{"formula": "alpha-tungsten carbide", "xc": "r²SCAN", "phonon-limited basal-plane resistivity at 300 K [uOhm cm]": 12.95, "ρph(300 K) along c [uOhm cm]": 12.60, "total EPC strength λ": 0.159, "conduction-electron mean free path at 300 K [nm]": 25.15, "measured": "resistivity 20 μΩ cm (δ-WC, hexagonal), resistivity 19.2 μΩ cm (printed as conductivity)"}
{"formula": "alpha-tantalum hemicarbide", "case": "uniaxial strain ε = +2% along [0001]", "xc": "GGA-PBE", "D(E) averaged from about 0.2 eV below to about 0.2 eV above EF [states/eV per atom]": 0.234, "strain energy [meV per atom]": 7.371, "σ_uniaxial (tensile > 0) [GPa]": 8.172}
{"formula": "rhombohedral InBPSb", "sg": "R3m", "case": "ε_biax = +1.5% in the (0001) plane", "xc": "GGA-PBEsol", "ε⊥ (normal to the (0001) plane) [%]": -0.584}
{"formula": "Na3As-type sodium phosphide", "xc": "PBE+D3", "directionally averaged hole effective mass (harmonic mean) [m0]": 0.278}
{"formula": "cubic rubidium hexachloroplumbate", "sg": "Fm-3m", "xc": "r²SCAN", "calculated density [g/cm3]": 3.620, "mean nearest-neighbor separation [angstrom]": 2.782, "lattice parameter a [angstrom]": 10.27, "⟨dNN⟩ (Pb site, 6-fold coordination) [angstrom]": 2.539, "measured": "a = 10.22 Å (K2PtCl6 type (J1_1))"}
{"formula": "hcp Re", "sg": "P63/mmc", "case": "-1.2% biaxial strain in the (0001) plane", "xc": "r²SCAN", "D(E) averaged from about 0.2 eV below to about 0.2 eV above EF [states/eV per atom]": 0.704, "strain energy [meV per atom]": 11.45, "mean in-plane stress (negative in compression) [GPa]": -10.64}
{"formula": "3R-CuRhO2", "case": "ε_biax = +1.6% in the (0001) plane", "xc": "MACE-MPA-0+D3(BJ) (machine-learned potential)", "volume per atom [Å³ per atom]": 12.1, "measured": "unstrained CuRhO2 (R-3m): volume 11.71 Å³/atom (diffraction)"}
{"formula": "CrB-type calcium monosilicide", "case": "at 6 GPa", "xc": "r²SCAN", "volume per atom [Å³ per atom]": 21.7, "measured": "CaSi (Cmcm) at ambient pressure: volume 24.22 Å³/atom (diffraction)"}
{"formula": "bcc molybdenum", "xc": "r²SCAN", "volume per atom [Å³ per atom]": 15.7, "measured": "volume 15.59 Å³/atom (diffraction)"}
{"formula": "O3-NaTiO2", "xc": "GGA-PBE", "volume per atom [Å³ per atom]": 10.7}
{"formula": "antifluorite sodium telluride", "case": "uniaxially strained by -3% along [001], zero transverse strain", "xc": "GGA-PBEsol", "theoretical Eg [eV]": 2.04}
{"formula": "rhombohedral GaAlSb2", "sg": "R-3m", "xc": "GGA-PBE", "D(E) averaged from about 0.2 eV below to about 0.2 eV above EF [states/eV per atom]": 0.521, "Fermi-surface average of vF [10⁵ m/s]": 9.175}